Calculations on alumina (Al2O3) (R-3) with GW (G0W0 from PBE) yield a calculated lowest direct bandgap of 8.342 eV. Experiment gives Al2O3 (R-3c) a band gap of 8.8 eV.
Calculations on Zn2SSe (P3m1) with HSE06@PBE yield a calculated lowest direct bandgap of 2.496 eV.
With HSE06@PBE, we obtain for a free-standing 2D crystal of hafnium disulfide (HfS2) a calculated lowest direct bandgap of 3.186 eV.
Calculations on In5AlP6 (Cm) (-2% uniaxial strain parallel to [001]) with HSE06@PBE yield a calculated lowest direct bandgap of 1.662 eV.
With rev-vdW-DF2, we obtain for PbSnSSe (Pm) (-3% biaxial strain in (001), no Poisson relaxation) a calculated lowest direct bandgap of 0.678 eV.
With PBEsol0, we obtain for lanthanum copper oxyselenide (LaCuOSe) (P4/nmm) a calculated lowest direct bandgap of 3.355 eV. As measured, it has a band gap of 2.82 eV.
Calculations on TiHfO4 (Cmmm) (on the lattice of GeHfO4) with HSE06 hybrid DFT yield a calculated lowest direct bandgap of 3.824 eV.
With LAK, we obtain for a sheet of GaTe a calculated lowest direct bandgap of 1.983 eV.
Calculations on LuCuO2 (R-3m) (at 1.5 gigapascals) with HSEsol yield a calculated lowest direct bandgap of 4.066 eV.
With r2SCAN+D3(BJ)-ATM, we obtain for magnesium metasilicate (MgSiO3) (C2/m) a calculated lowest direct bandgap of 5.838 eV. When MgSiO3 (enstatite, Pbca) is measured, the band gap is 8.8 eV (300 K, normal-incidence specular reflectance).
With DFT (PBEsol), we obtain for sodium antimonite (NaSbO2) (P4mm) ((110) plane strained biaxially by +2%) (remark: doubtful) a calculated lowest direct bandgap of 1.336 eV.
With HSE06@PBE, we obtain for La3AgGeS7 (P63) (+2% biaxial strain in the (0001) plane, other dimensions held) a calculated lowest direct bandgap of 3.630 eV. When unstrained La3AgGeS7 (hexagonal, P63) is measured, the band gap is 2.5 eV.